manganese diboride (MnB2) [No. 191], no spin by r2SCAN -> volume 7.3 Å³/atom [experiment: MnB2 (P6/mmm): volume 7.93 Å³/atom (diffraction)]
As1 Ba1 F1 Zn1 [No. 129] by r2SCAN -> volume 21.4 Å³/atom
Ge1 Ni2 Zr1 [No. 62] by r2SCAN -> volume 14.3 Å³/atom
Ba3Sn2S7 [P21/c] by r2SCAN+rVV10 -> volume 28.8 Å³/atom [experiment: volume 28.70 Å³/atom (diffraction)]
Zr2PbC MAX phase by r2SCAN -> volume 18.7 Å³/atom
N2 Sc1 Ta1 [No. 194] by r2SCAN -> volume 10.7 Å³/atom
orthorhombic zinc tin nitride [No. 33] by r2SCAN -> volume 13.5 Å³/atom
C2 Fe1 Y2 [No. 12] by r2SCAN -> volume 16.0 Å³/atom